DFT results

tetragonal barium metatitanate, (100) biaxial strain, ε = +0.8%; PBEsol (remark: without LO-TO splitting); highest zone-center phonon frequency 529 cm⁻¹ [measured: unstrained BaTiO3 (tetragonal perovskite, P4mm): highest zone-centre phonon 520 cm⁻¹ (powder, 300 K, Raman spectroscopy)]
TaW2 (Fmmm), (001) biaxial strain, ε = -0.75%; SevenNet-0 (machine-learned potential) (remark: without LO-TO splitting); highest zone-center phonon frequency 159 cm⁻¹
MnCo2 (Fd-3m); PET-OMat-S (machine-learned potential) (remark: without LO-TO splitting); highest zone-center phonon frequency 392 cm⁻¹
K2AuInBr6 (Fm-3m); PBE (remark: without LO-TO splitting); highest zone-center phonon frequency 156 cm⁻¹